DFT results

Calculations on ReSSe (P63mc) (at 3 GPa) with r2SCAN+rVV10 yield an electronic density of states near the Fermi level (within about 0.2 eV) of 0.675 states/eV per atom.
Calculations on Ga3Al (P4/mmm) with SCAN yield a volume per atom of 17.0 Å³/atom.
With PBE+D3(BJ), we obtain for CuInBr4 (C2/m) (at 0.5 GPa) a calculated band gap of 0.38 eV.
Calculations on monoclinic ScSi2NbTe8 (Cm) with GGA-PBEsol yield a volume per atom of 26.9 Å³/atom.
With MACE-MPA-0 (machine-learned potential), we obtain for cassiterite (tin dioxide) (+2% biaxial strain in the (001) plane) a volume per atom of 12.9 Å³/atom. Experiment gives unstrained SnO2 (P42/mnm) a volume of 11.92 Å³/atom (diffraction).
With GGA-PBE, we obtain for rhombohedral LiVO2 (R-3m) (-3% uniaxial strain along [0001]) an electronic density of states near the Fermi level (within about 0.2 eV) of 0.557 states/eV per atom, a ⟨vF⟩ of 2.659 10⁵ m/s, a strain-induced change in total energy of 6.007 meV atom⁻¹ and a σ_uniaxial (tensile > 0) of -7.254 GPa.
With GGA-PBE, we obtain for monoclinic In2GaAlN4 (Cm) (+1.5% uniaxial strain along [100]) a largest N–ligand distance in the first coordination shell of 2.200 Å and a mean lateral strain ε_lat of -0.398 %.
With PET-MAD-S 1.6 (machine-learned potential), we obtain for SnGeO4 (Cmmm) (-1.5% uniaxial strain along [001]) a lowest Γ-point phonon frequency excluding acoustic modes (imaginary reported as negative) of 126.4 cm^-1.
Calculations on monoclinic Mn5FeGa2O12 (Cm) with PBE+U yield a formation energy per atom of -1.91 eV per atom.
Calculations on trigonal Li4V5O12 (P-3) with PBE+U yield a net spin moment of 0.24 Bohr magnetons per atom.
With DFT-LDA, we obtain for an ultrathin sheet of ordered WS1.5Se0.5 (remark: doubtful) an electron affinity of 4.27 eV.
With PBE+U, we obtain for monoclinic VNb2TaO8 (P2/m) (-1.5% biaxial strain in the (100) plane) an electronic density of states near the Fermi level (within about 0.4 eV) of 0.321 states/eV per atom, a degree of spin polarisation around EF of 10.27 % and a maximum site-projected spin moment of 1.923 μ_B.
With PET-OMAD-S+D3(BJ) (machine-learned potential), we obtain for chalcopyrite silver aluminum selenide (-3% biaxial strain in the (100) plane) (remark: without LO-TO splitting) a highest Γ-point phonon frequency of 375 cm^-1.
Calculations on cubic ReNb (Pm-3m) (at 4 GPa) with LAK yield a volume per atom of 16.7 Å³/atom.
With GGA-PBEsol, we obtain for orthorhombic W2O3S3 (Cmm2) a formation energy per atom of -1.07 eV per atom.
Calculations on hexagonal MoSnS4 (P-6m2) with rev-vdW-DF2 yield a lowest Γ-point phonon frequency excluding acoustic modes (imaginary reported as negative) of 33.40 cm^-1.
With GGA-PBE, we obtain for zinc-blende gallium bismuthide (F-43m) (remark: without LO-TO splitting) a highest Γ-point phonon frequency of 169 cm^-1.
With GGA-PBEsol, we obtain for trigonal WMoSi2C4 (P3m1) (-0.5% biaxial strain in the (0001) plane) an electronic density of states near the Fermi level (within about 0.2 eV) of 0.404 states/eV per atom, a strain-induced change in total energy of 1.003 meV atom⁻¹ and a mean in-plane stress (negative in compression) of -2.183 GPa.
With GGA-PBE, we obtain for rhombohedral Pt4Bi7Sb (R3) a volume per atom of 26.1 Å³/atom.
Calculations on hexagonal Ni2Ge (dinickel germanide) (P63/mmc) (on the lattice of Ni2In) with GGA-PBE yield a net spin moment of 0.00 Bohr magnetons per atom.
With GGA-PBEsol, we obtain for L21 FeCo2In (-2% uniaxial strain along [111]) (remark: doubtful) an electronic density of states near the Fermi level (within about 0.2 eV) of 0.325 states/eV per atom and a degree of spin polarisation around EF of 27.74 %.
Calculations on 21R-SiC (R3m) (+3% uniaxial strain along [0001]) with GGA-PBEsol yield a harmonic average of the effective mass of holes over crystal directions of 0.689 mₑ, a strain-induced change in total energy of 14.86 meV atom⁻¹ and a σ_uniaxial (tensile > 0) of 15.14 GPa. Measurements on unstrained SiC (phase not stated) find a hole mass of 1 m_e (mean value).
Calculations on an ultrathin sheet of Sn2SO (+1% biaxial strain in its plane) with GGA-PBEsol yield a calculated band gap of 1.53 eV.
Calculations on cubic KAgGeF6 (F-43m) with PET-MAD-S 1.6 (machine-learned potential) yield a bulk modulus of 48 GPa.
With PET-OMat-S+D3(BJ) (machine-learned potential), we obtain for monoclinic CsAuBr2Cl (Cm) (+2% biaxial strain in the (100) plane) a strain-induced change in total energy of 2.016 meV atom⁻¹ and a mean in-plane stress (negative in compression) of 0.480 GPa.
With PET-OMat-S (machine-learned potential), we obtain for rhombohedral BiFe2AlO6 (R3) an arithmetic mean of the Voigt and Reuss shear moduli of 66.34 GPa, a polycrystalline Young's modulus (Hill) of 174.0 GPa, a single-crystal elastic constant C11 of 278.9 GPa, a single-crystal elastic constant C12 of 132.2 GPa, a single-crystal elastic constant C13 of 94.85 GPa and a single-crystal elastic constant C33 of 208.6 GPa.
With vdW-DF-C09, we obtain for tetragonal Cu3Co (P4/mmm) a formation energy per atom of 0.18 eV per atom.
With GGA-PBEsol, we obtain for rhombohedral Tl3AsS3 (R3m) (+2% biaxial strain in the (11-20) plane) a harmonic average of the effective mass of holes over crystal directions of 0.474 mₑ, a strain-induced change in total energy of 2.219 meV atom⁻¹ and a mean in-plane stress (negative in compression) of 0.709 GPa.
With PET-OMat-S (machine-learned potential), we obtain for tetragonal PtCo2Si3 (P4/mmm) a single-crystal elastic constant C11 of 248.1 GPa, a single-crystal elastic constant C12 of 162.4 GPa, a single-crystal elastic constant C13 of 157.8 GPa, a single-crystal elastic constant C33 of 231.3 GPa and a single-crystal elastic constant C44 of -175.9 GPa.
Calculations on monoclinic Al3Se2S (Cm) with DFT-LDA yield a harmonic average of the effective mass of holes over crystal directions of 0.440 mₑ.
With SevenNet-l3i5 (machine-learned potential), we obtain for hexagonal Ni6Si2Ge (P-6) (at 15 GPa) a volume per atom of 10.7 Å³/atom.
Calculations on orthorhombic Fe3CoNi2 (Pmmm) (at 5 GPa) with GGA-PBEsol yield an electronic density of states near the Fermi level (within about 0.2 eV) of 0.895 states/eV per atom, a degree of spin polarisation around EF of -52.31 % and a maximum site-projected spin moment of 2.590 μ_B.